SrCu2SnSb2 [P-3m1], Te substituting for Sb, 1 in 8 by BLYP -> density of states within about 0.4 eV of the Fermi level 0.227 states/eV per atom
hexagonal H₃O₃Tb (0001), 7.0 Å thick film by DFT (r2SCAN) -> largest spin moment on one atom 5.937 μB
Au₄Pt₄Ti [No. 8] by EAM (force field) -> bulk modulus 189 GPa
Ca5GaGe2 [I4/mcm], neutral Ga vacancy, 32-atom cell by HISS -> density of states within about 0.4 eV of the Fermi level 0.405 states/eV per atom
Sc5CO5 [C2/m], neutral O vacancy (site 3 of 3), 33-atom cell by DFT (PBEsol) -> density of states within about 0.4 eV of the Fermi level 0.204 states/eV per atom
Al₆Sc₂Zr [No. 191] by DFT (r2SCAN) -> lattice constant a 7.681 Å, lattice constant c 3.190 Å, density 3.495 g/cm³, mean distance to the nearest neighbour 2.712 Å, shortest distance between two atoms 2.559 Å
tetragonal LaO₄V [No. 141] by DD-r²SCANH -> computed widest gap near the Fermi level 5.791 eV, computed gap between filled and empty levels 5.791 eV [measured: LaO4V (monoclinic monazite, P21/c): band gap = 3.4 eV (powder, 300 K, diffuse reflectance)]
Fe₃NiPt₂ (100) [No. 12], 19.2 Å thick film by GAM -> work function 4.7 eV
In₄Mg₉ [No. 87], neutral V_Mg center (site 1 of 3), 39-atom host supercell by r²SCAN+SOC -> density of states within about 0.4 eV of the Fermi level 0.372 states/eV per atom
Al₂CoRh [No. 225], neutral Rh_Al center, vs. pure elements, 32 atoms/cell by r²SCAN+rVV10 -> formation energy 2.8 eV
Co₃Si (100) [No. 139], 5.3 Å thick film by EV93 -> density of states within about 0.2 eV of the Fermi level 1.160 states/eV per atom, spin polarisation near the Fermi level -53.09 %, largest spin moment on one atom 1.821 μB
GeIrY [No. 62] by HISS -> computed band gap 0.0 eV